First-principles data

formula & space group & case & method & remark & result & measured \\
\hline
Ga$_{2}$AsCl & Pmn2$_{1}$, #31 & - & rev-vdW-DF2 & - & density of states within about 0.2 eV of the Fermi level 0.054 states/eV per atom & - \\
CaNiSi2O6 & C2/c & -2% uniaxial strain along [001] & r2SCAN & - & theoretical band gap 3.14 eV & - \\
high quartz (silicon dioxide) & - & +0.5% uniaxial strain along [0001] & r2SCAN & - & volume 13.7 Å³/atom & unstrained SiO2 (P6222): volume = 13.23 Å³/atom (diffraction) \\
Mg2YCAs & P4mm & - & PET-OMAD-S (machine-learned potential) & - & volume 18.1 Å³/atom & - \\
indium(I) chloride (InCl) & Cmcm, #63 & +1.2% uniaxial strain along [010] & PBEsol & - & lowest optical phonon at the zone centre (negative if imaginary) 25.30 cm⁻¹ & - \\
B1 vanadium monocarbide & - & - & WC & - & volume 8.8 Å³/atom & volume = 9.14 Å³/atom (diffraction) \\
SnGe$_{3}$S$_{4}$ & C2/m, #12 & - & PET-OMAD-S (machine-learned potential) & - & bulk modulus 60 GPa & - \\
BP & P-6m2 & - & GFN1-xTB (tight binding) & - & elastic constant C33 22.91 GPa; elastic constant C44 1.22 GPa; Poisson's ratio (Hill average) 0.288 & BP (F-43m): Poisson's ratio = 0.19 \\
cubic perovskite cesium germanium triiodide & - & - & AM05 & - & bulk modulus 19 GPa & - \\
infinite-layer CaCuO$_{2}$ & - & - & PBE & - & density of states within about 0.2 eV of the Fermi level 0.175 states/eV per atom; mean Fermi velocity 6.705 10⁵ m/s & - \\
In$_{3}$P$_{2}$Sb & I$\bar{4}$m2, #119 & on the lattice of In3As2Sb & MACE-MPA-0 (machine-learned potential) & without LO-TO splitting & highest zone-center phonon frequency 273 cm-1 & In3P2Sb (alloy, F-43m): highest zone-centre phonon = 295 cm⁻¹ (film, room-temperature Raman scattering) \\
HfRh3 & Pm-3m & - & rSCAN & - & volume 14.9 Å³/atom & volume = 14.96 Å³/atom (diffraction) \\